LDA+U gives CuF3 (space group C2/m) a net magnetization of 0.5 μB/atom. PBEsol gives MnFe2Si3 (space group Cmmm) (keeping the MnFe2Ge3 lattice) a net magnetization of 0.7 μB/atom. PBEsol gives Na2MnSnS4 (space group I-4) (keeping the Na2MnSnSe4 lattice) a net magnetization of 0.0 μB/atom. OFR2 predicts that MnCoRuSn (space group Pmmm) has a net magnetization of 1.0 μB/atom. r2SCAN predicts that Zr2TiAuN (space group P4/mmm) has a net magnetization of 0.2 μB/atom. PBEsol+SOC gives AuNiO2 (space group R-3m) a net magnetization of 0.2 μB/atom. PBE0-1/3 gives Mg2NiO3 (space group Immm) a net magnetization of 0.0 μB/atom. r2SCAN predicts that ErIrSi3 (space group I4mm) has a net magnetization of 0.5 μB/atom. rSCAN gives MnGa4 (space group Im-3m) (4 GPa) a net magnetization of 0.0 μB/atom. WC predicts that D019 Ni3In ((11-20) in-plane biaxial strain of +1.5%) has a net magnetization of 0.1 μB/atom. PBEsol gives Co7Al (space group Fm-3m) a net magnetization of 1.2 μB/atom. HSE06 gives TiWS2Te2 (space group P-6m2) (ε_[11-20] = +1%, uniaxial) (remark: doubtful: the cells may be in different spin or electronic states, so their differences needn't come from the stated change) a net magnetization of 0.0 μB/atom. LAK predicts that FeIr2Rh (space group I-4m2) (4 GPa) has a net magnetization of 0.9 μB/atom. r2SCAN+D3(BJ) predicts that NaRhF6 (space group R-3) ((0001) in-plane biaxial strain of -2.4%) has a net magnetization of 0.2 μB/atom. optB88-vdW+SOC predicts that ScCo2Sn (space group Fm-3m) has a net magnetization of 0.3 μB/atom. Experiment gives it a saturation moment per atom of 0.255 μB (at 4.2 or 5 K). WC gives CrAu5 (space group Pmmm) a net magnetization of 0.0 μB/atom. HSE06 gives CoSi2 (space group P4/mmm) a net magnetization of 0.3 μB/atom. HSE06 predicts that Na2Ni3 (space group C2/m) has a net magnetization of 0.4 μB/atom. r2SCAN+rVV10 gives TiMoS3Te (space group P3m1) a net magnetization of 0.0 μB/atom. HSE06 gives MnPtNi4 (space group Cmmm) (ε_[100] = +1.5%, uniaxial) a net magnetization of 1.3 μB/atom. mBEEF gives cubic Laves phase TaCo2 a net magnetization of 1.0 μB/atom. MS-B86bl gives Mn3PtC (space group P-4m2) a net magnetization of 0.0 μB/atom. MS1 gives MoW2Co (space group Ama2) a net magnetization of 0.5 μB/atom. PBEsol predicts that SrRuPb2O6 (space group R-3) has a net magnetization of 0.1 μB/atom. LDA predicts that TiFe2Sn (space group Fm-3m) (keeping the TiRu2Sn lattice) has a net magnetization of 0.0 μB/atom. r2SCAN+SOC gives Co5Al4Ge (space group P4/mmm) a net magnetization of 0.2 μB/atom. MS1 gives MnPb (space group P2_13) a net magnetization of 2.0 μB/atom. WC gives L10 FePt a net magnetization of 1.6 μB/atom. When FePt (P4/mmm) is measured, the net moment is 1.7 μB/atom. HSE06 predicts that CrCuSe4 (space group P2/m) (keeping the CrAuSe4 lattice) has a net magnetization of 0.0 μB/atom. rVV10 predicts that WVTe4 (space group R3m) (keeping the WMoTe4 lattice) has a net magnetization of 0.2 μB/atom. HSE12 predicts that Na2MnSnSe4 (space group I-4) has a net magnetization of 0.0 μB/atom. r2SCAN predicts that MoCo2 (space group Immm) (+3% biaxial strain in (001), no Poisson relaxation) has a net magnetization of 0.9 μB/atom.